Simulation summary

Q: What does PET-OMAD-S (machine-learned potential) give for tetragonal CsRbMg2P2 (P4mm) (remark: without LO-TO splitting)?
A: The ω_max(Γ) is 325 cm-1.

Q: What does PBEsol give for orthorhombic K2GeClBr3 (Immm) (on the lattice of Rb2GeClBr3) (remark: without LO-TO splitting)?
A: The ω_max(Γ) is 122 cm-1.

Task: estimate the PBEsol result for orthorhombic SrCdCu4O6 (Pmm2) (+2.4% biaxial strain in the (001) plane) (remark: without LO-TO splitting).
Answer: ω_max(Γ) 607 cm-1

Task: estimate the r2SCAN result for tetragonal Hf2ZrRh (P4/mmm) (+1.6% uniaxial strain along [110]) (remark: without LO-TO splitting).
Answer: ω_max(Γ) 185 cm-1

Task: estimate the r2SCAN result for tetragonal MgZn4S3Te2 (I-4m2) (remark: without LO-TO splitting).
Answer: ω_max(Γ) 340 cm-1

Task: estimate the PBEsol result for hexagonal EuAuGe (P-6m2) (remark: doubtful: differences from other cells or methods may come from unequal k-meshes, smearings or other settings; without LO-TO splitting).
Answer: ω_max(Γ) 181 cm-1

Task: estimate the PET-OMat-S (machine-learned potential) result for tetragonal WRu2Zn (P4/mmm) (remark: without LO-TO splitting).
Answer: ω_max(Γ) 209 cm-1

Task: estimate the PBEsol result for hexagonal ScMoSnN (P6_3mc) (remark: without LO-TO splitting).
Answer: ω_max(Γ) 588 cm-1

Q: What does r2SCAN give for BaC2 (C2/c) (remark: without LO-TO splitting)?
A: The ω_max(Γ) is 1895 cm-1.
In experiments on BaC2 (I4/mmm), the highest zone-centre phonon is 1831 cm⁻¹ (powder, Raman).

Q: What does HSE06 give for orthorhombic TaSi (Pnma) (remark: without LO-TO splitting)?
A: The ω_max(Γ) is 449 cm-1.

Q: What does SOGGA give for RuPdSi (F-43m) (remark: without LO-TO splitting)?
A: The ω_max(Γ) is 380 cm-1.

Task: estimate the MACE-MPA-0 (machine-learned potential) result for orthorhombic Si7C (Amm2) (+1.12% shear strain between [100] and [001]) (remark: without LO-TO splitting).
Answer: ω_max(Γ) 507 cm-1

Task: estimate the PBEsol+D3(BJ)-ATM result for ScInS2 (P63/mmc) (-3% biaxial strain in the (0001) plane) (remark: without LO-TO splitting).
Answer: ω_max(Γ) 395 cm-1

Task: estimate the PBEsol result for Ra2AsI (R-3m) (-2% uniaxial strain along [11-20]) (remark: without LO-TO splitting).
Answer: ω_max(Γ) 131 cm-1

Task: estimate the PBEsol result for cubic PdIn (Pm-3m) (-2% biaxial strain in the (111) plane) (remark: without LO-TO splitting).
Answer: ω_max(Γ) 166 cm-1

Task: estimate the r2SCAN result for tetragonal AcSBr (P4/nmm) (-2.4% uniaxial strain along [001]) (remark: without LO-TO splitting).
Answer: ω_max(Γ) 250 cm-1

Q: What does r2SCAN give for hexagonal Nb4B2SnTe (P-6m2) (+2.4% uniaxial strain along [11-20], other dimensions held) (remark: without LO-TO splitting)?
A: The ω_max(Γ) is 611 cm-1.

Task: estimate the r2SCAN result for orthorhombic GaAl2As3 (Cmc2_1) (remark: without LO-TO splitting).
Answer: ω_max(Γ) 374 cm-1

Q: What does PBEsol give for rock-salt zirconium monocarbide (-1% uniaxial strain along [111]) (remark: without LO-TO splitting)?
A: The ω_max(Γ) is 449 cm-1.
Experiment gives unstrained ZrC (Fm-3m) a zone-centre TO phonon of 13 THz (zone-centre optical mode, TO and LO not distinguished).

Task: estimate the HISS result for triclinic TiAgF6 (P-1) (+1% biaxial strain in the (001) plane) (remark: without LO-TO splitting).
Answer: ω_max(Γ) 685 cm-1

Q: What does PBEsol give for tetragonal CaNi4SiP2 (P4/mmm) (remark: without LO-TO splitting)?
A: The ω_max(Γ) is 375 cm-1.

Task: estimate the HSE06 result for hexagonal BaMgCd (P-6m2) (remark: without LO-TO splitting).
Answer: ω_max(Γ) 175 cm-1

Task: estimate the SevenNet-l3i5 (machine-learned potential) result for tetragonal PrOF (P4/nmm) (remark: without LO-TO splitting).
Answer: ω_max(Γ) 495 cm-1

Q: What does PBEsol give for trigonal AgC2N3 (P3121) (+1% uniaxial strain along [1-100]) (remark: without LO-TO splitting)?
A: The ω_max(Γ) is 2376 cm-1.

Q: What does r²SCAN+rVV10 give for trigonal SnBi4S7 (P-3m1) (+1.2% uniaxial strain along [11-20]) (remark: without LO-TO splitting)?
A: The ω_max(Γ) is 263 cm-1.

Q: What does BEEF-vdW give for hexagonal WMoS4 (P-6m2) (-1% uniaxial strain along [11-20]) (remark: without LO-TO splitting)?
A: The ω_max(Γ) is 456 cm-1.

Q: What does r²SCAN+D3(BJ) give for Mo2SSe2Te (Pm) (+2% biaxial strain in the (001) plane) (remark: without LO-TO splitting)?
A: The ω_max(Γ) is 393 cm-1.

Task: estimate the PBEsol result for trigonal BaHfV2O8 (P-3m1) (+1% biaxial strain in the (10-10) plane) (remark: without LO-TO splitting).
Answer: ω_max(Γ) 970 cm-1

Q: What does PET-OMat-S+D3(BJ) (machine-learned potential) give for orthorhombic Sr5Se4Te (Immm) (on the lattice of Ba5Se4Te) (remark: without LO-TO splitting)?
A: The ω_max(Γ) is 145 cm-1.

Task: estimate the r2SCAN result for hcp Al (P63/mmc) (+1.6% uniaxial strain along [0001]) (remark: without LO-TO splitting).
Answer: ω_max(Γ) 322 cm-1

Task: estimate the r2SCAN result for Mn2Co3In (Cmmm) (remark: without LO-TO splitting).
Answer: ω_max(Γ) 295 cm-1

Q: What does MACE-MPA-0+D3(BJ) (machine-learned potential) give for SrCa2Te3 (P-3m1) (remark: without LO-TO splitting)?
A: The ω_max(Γ) is 212 cm-1.